First-principles data

compound, symmetry, system, experiment, method, remark, result
MgBiO3, No. 146, "Pb-on-Bi substitution (Pb_Bi) (site 1 of 2), 12.5% Pb", -, SCAN+rVV10, -, computed maximum gap around the Fermi energy 0.597 eV; computed gap between the highest occupied and lowest unoccupied levels 0.000 eV
BaPdI4O12, No. 1, "Sn-on-I substitution (Sn_I) (site 3 of 4), 25% Sn", undoped BaPdI4O12 (P1): band gap = 1.97 eV (UV-vis diffuse reflectance), AM05, -, computed maximum gap around the Fermi energy 1.456 eV; computed gap between the highest occupied and lowest unoccupied levels 0.201 eV
Ba4SeTe3, No. 47, -, -, WC, -, computed maximum gap around the Fermi energy 2.068 eV; computed gap between the highest occupied and lowest unoccupied levels 2.068 eV
wolframite-type MgMoO4, P2/c, -, "MgMoO4 (C2/m): optical gap = 4.97 eV (the energy at which the edge's Urbach tails converge, from 100 to 500 K, by optical absorption, on a single crystal)", LDA, -, computed maximum gap around the Fermi energy 2.626 eV; computed gap between the highest occupied and lowest unoccupied levels 2.626 eV
Ag3PS4, No. 31, "Co-on-Ag substitution (Co_Ag) (site 2 of 2), 1 in 12", "undoped Ag3PS4 (Pmn21): band gap = 2.43 eV (powder, diffuse reflectance)", GGA-PBEsol, -, computed maximum gap around the Fermi energy 0.375 eV; computed gap between the highest occupied and lowest unoccupied levels 0.375 eV
InAs, P42/mnm, "neutral H interstitial, 32-atom cell", "undoped InAs (cubic, F-43m): band gap = 0.36 eV (300 K)", HSE, -, computed maximum gap around the Fermi energy 0.422 eV; computed gap between the highest occupied and lowest unoccupied levels 0.000 eV
Si2S3Se, No. 8, "As-on-S substitution (As_S) (site 2 of 3), 1 in 24", -, GW (G0W0@r2SCAN), -, computed maximum gap around the Fermi energy 2.292 eV; computed gap between the highest occupied and lowest unoccupied levels 2.292 eV
In2GaAl3As6, No. 1, "Tl-on-Ga substitution (Tl_Ga), 1 in 4", -, evGW0@r2SCAN, -, computed maximum gap around the Fermi energy 1.422 eV; computed gap between the highest occupied and lowest unoccupied levels 1.422 eV
Mg2HgZn2Se5, No. 8, "neutral Zn vacancy (V_Zn) (site 1 of 2), 30-atom cell", -, HSE, -, computed maximum gap around the Fermi energy 1.347 eV; computed gap between the highest occupied and lowest unoccupied levels 0.000 eV; total magnetization of the cell 2 Bohr magnetons; max. atomic spin moment m_s 0.357 Bohr magnetons
CaLa2ThN4, I4/mmm, "Ce substituting for Th, 1 in 4", -, MS1, -, computed maximum gap around the Fermi energy 0.504 eV; computed gap between the highest occupied and lowest unoccupied levels 0.504 eV
Ba4NiO6, No. 167, "neutral native Ni interstitial (Ni_i), 44-atom cell", -, r²SCAN, -, computed maximum gap around the Fermi energy 1.032 eV; computed gap between the highest occupied and lowest unoccupied levels 1.032 eV
HC2N3, Cmc21, "neutral N interstitial, 48-atom cell", -, HSE, -, computed maximum gap around the Fermi energy 2.344 eV; computed gap between the highest occupied and lowest unoccupied levels 2.344 eV; total magnetization of the cell 1 Bohr magnetons
LiLuSTe, No. 156, "As-on-Te substitution (As_Te), 1 in 9", -, r²SCAN, -, computed maximum gap around the Fermi energy 1.911 eV; computed gap between the highest occupied and lowest unoccupied levels 0.000 eV
MgSn2ZnO4, No. 6, "neutral Mg-on-Sn antisite (Mg_Sn) (site 1 of 2), 32-atom cell", -, r2SCAN+rVV10, -, computed maximum gap around the Fermi energy 2.110 eV; computed gap between the highest occupied and lowest unoccupied levels 2.110 eV
rutile-type SiO2, -, -, "optical gap = 8.75 eV (single crystal, 290 K, optical absorption threshold)", DD-r2SCANH, -, computed maximum gap around the Fermi energy 9.670 eV; computed gap between the highest occupied and lowest unoccupied levels 9.670 eV
orthorhombic SiS2, No. 72, "Ge-on-S substitution (Ge_S), 1 in 24", -, r2SCAN+D3(BJ)-ATM, -, computed maximum gap around the Fermi energy 2.341 eV; computed gap between the highest occupied and lowest unoccupied levels 2.341 eV
HfVF6, Fm-3m, -, -, GW (G0W0@r2SCAN), -, computed maximum gap around the Fermi energy 5.982 eV; computed gap between the highest occupied and lowest unoccupied levels 4.407 eV
Ga6AlPAs6, R3m, "neutral Ga vacancy (site 6 of 6), 42-atom cell", -, r²SCAN, -, computed maximum gap around the Fermi energy 0.731 eV; computed gap between the highest occupied and lowest unoccupied levels 0.000 eV
orthorhombic LaGaO3, No. 62, "Co-on-Ga substitution (Co_Ga), 1 in 8", undoped LaGaO3 (Pnma): band gap = 4.4 eV, DD-r2SCANH, "doubtful: the run may have ended in a false, metastable or unconverged electronic or spin state", computed maximum gap around the Fermi energy 3.851 eV; computed gap between the highest occupied and lowest unoccupied levels 3.851 eV; total magnetization of the cell 4 Bohr magnetons; max. atomic spin moment m_s 3.210 Bohr magnetons
GeAl2O4, No. 40, -, -, r²SCAN, -, computed maximum gap around the Fermi energy 4.592 eV; computed gap between the highest occupied and lowest unoccupied levels 4.592 eV
K2AsHF6, No. 1, -, -, HSE, -, computed maximum gap around the Fermi energy 6.574 eV; computed gap between the highest occupied and lowest unoccupied levels 6.574 eV
Sc2GaAl2N5, No. 166, -, -, AM05, -, computed maximum gap around the Fermi energy 1.081 eV; computed gap between the highest occupied and lowest unoccupied levels 1.081 eV
LaZr2NbO8, No. 82, "neutral native La interstitial (La_i), 24-atom cell", -, HSE, -, computed maximum gap around the Fermi energy 2.727 eV; computed gap between the highest occupied and lowest unoccupied levels 0.000 eV
Ga3Al2As4Sb, No. 8, -, -, DD-RSH-CAM, -, computed maximum gap around the Fermi energy 1.583 eV; computed gap between the highest occupied and lowest unoccupied levels 1.583 eV
WMoSe4, No. 187, "Nb-on-W substitution (Nb_W), 1 in 4", "Mo0.5W0.5Se2 (monolayer, P63/mmc): optical gap = 1.65 eV (monolayer, 12 K, photoluminescence)", GFN1-xTB (tight binding), doubtful: it relaxed to a cell whose proportions differ from the given one's by over 8%, computed maximum gap around the Fermi energy 0.816 eV; computed gap between the highest occupied and lowest unoccupied levels 0.000 eV
CdZn5SSe5, P3m1, "neutral Se vacancy (site 2 of 5), 36-atom cell", -, r²SCAN, -, computed maximum gap around the Fermi energy 1.857 eV; computed gap between the highest occupied and lowest unoccupied levels 1.857 eV
tetragonal AgInS2, -, "Zn-on-In substitution (Zn_In), 1 in 8", "undoped AgInS2 (chalcopyrite, I-42d): band gap = 1.9 eV (direct, at unspecified low temperature, electroreflectance)", HSE, -, computed maximum gap around the Fermi energy 1.529 eV; computed gap between the highest occupied and lowest unoccupied levels 0.000 eV
MgCdZn2Se4, No. 121, -, -, HSE, -, computed maximum gap around the Fermi energy 2.349 eV; computed gap between the highest occupied and lowest unoccupied levels 2.349 eV
zircon-type BiVO4, -, "Ca-on-Bi substitution (Ca_Bi), 1 in 6", -, HSE, -, computed maximum gap around the Fermi energy 3.393 eV; computed gap between the highest occupied and lowest unoccupied levels 0.000 eV
Bi3InSb2Te9, -, "Hf-on-Sb substitution (Hf_Sb) (site 2 of 2) in a sheet, 1 in 4", -, GGA-PBEsol, -, computed maximum gap around the Fermi energy 0.330 eV; computed gap between the highest occupied and lowest unoccupied levels 0.000 eV
Zn4STe3, Amm2, "neutral S vacancy, 32-atom cell", -, PBEsol+D3, -, computed maximum gap around the Fermi energy 1.170 eV; computed gap between the highest occupied and lowest unoccupied levels 1.170 eV
SrLa2S2F4, I4/mmm, "Ba substituting for La, 1 in 10", -, DSH, -, computed maximum gap around the Fermi energy 2.564 eV; max. atomic spin moment m_s 0.087 Bohr magnetons